[r2SCAN+D4] (010) Cd₃HgS₃Se surface [No. 8], 10.4-Å-thick slab: electron affinity χ = 4.37 eV
[r2SCAN meta-GGA] (100) VCoNi₂Si₅ surface [No. 44], 3.8-Å-thick slab: electron affinity χ = 4.53 eV
[HSE06 hybrid DFT] (112̄0) LaAuZnAs₂ surface [No. 156], 4.3-Å-thick slab: electron affinity χ = 2.70 eV
[rVV10] Hf₃Pt₂Se₁₀ [No. 12], free-standing 2D crystal, 2-layer: electron affinity χ = 4.99 eV
[HSE06+D3(BJ)] WSTe [No. 44], free-standing 2D crystal, 1L: electron affinity χ = 3.62 eV
[DFT (PBEsol)] GeSi2 [P21/m], (100) surface, 11.0 Å film, hydrogen-capped: electron affinity χ = 3.77 eV
[revTPSS] titanium orthosilicate (TiSiO₄) [No. 113], (001) surface, 11.4-Å-thick slab: electron affinity χ = 3.27 eV
[DFT (PBEsol)] YbAuSb, film, in (101̄0) orientation,, ~8 Å thick, outermost Au replaced by Cu (remark: 4f levels left out): electron affinity χ = 4.12 eV
[HSE06 hybrid DFT] BiGaTeO6 [P312], (11-20) surface, 7.8 Å film: electron affinity χ = 4.35 eV
[r2SCAN+rVV10] (100) CsCuF₃ surface [No. 127], 9.7-Å-thick slab: electron affinity χ = 5.75 eV
[HISS] TiSn₂S₂Se₄ [No. 12], free-standing 2D crystal, 2-layer: electron affinity χ = 5.52 eV
[DFT (PBEsol)] MgZnO2 [Pna21], (100) surface, 5.7 Å film: electron affinity χ = 3.52 eV
[HSE12s] AlAsSiS, free-standing 2D crystal (remark: doubtful): electron affinity χ = 3.92 eV
[r2SCAN+rVV10] CdHg2Zn2Se5 [R3m], (11-20) surface, 8.4 Å film: electron affinity χ = 4.40 eV
[HSE06 hybrid DFT] IrF4 [Fdd2], (010) surface, 9.5 Å film: electron affinity χ = 6.73 eV
[HSE06 hybrid DFT] (110) ThRhSb surface [No. 216], 4.7-Å-thick slab: electron affinity χ = 2.79 eV
[r2SCAN meta-GGA] monoclinic CsSnCl3 [P21/c], (001) surface, 23.0 Å film: electron affinity χ = 3.01 eV; vs lab value: CsSnCl3 (Pm-3m): electron affinity = 3.47 eV (film, IPES aligned with DFT DOS)
[r2SCAN meta-GGA] K2W2O7 [P21/c], (010) surface, 13.7 Å film: electron affinity χ = 3.13 eV
[HISS] (010) honeycomb layered Na₃SbCo₂O₆ surface, 9.1-Å-thick slab: electron affinity χ = 1.63 eV
[MS-PBEl] InSb2Se [P-1], (010) surface, 20.9 Å film: electron affinity χ = 3.94 eV
[r2SCAN meta-GGA] (001) LiBeN surface [No. 14], 9.4-Å-thick slab: electron affinity χ = 3.09 eV
[PBEsol+D3] (112̄0) MgCd₂S₂Te surface [No. 156], 6.4-Å-thick slab: electron affinity χ = 3.51 eV
[r2SCAN+rVV10] CoAlCl6, sheet: electron affinity χ = 5.45 eV
[r2SCAN+D3(BJ)] In3Ga2As5 [C2], (100) surface, 9.4 Å film (remark: doubtful: the cells may differ in a second way, such as a distortion that only some of them made, so their differences needn't come from the stated change): electron affinity χ = 4.13 eV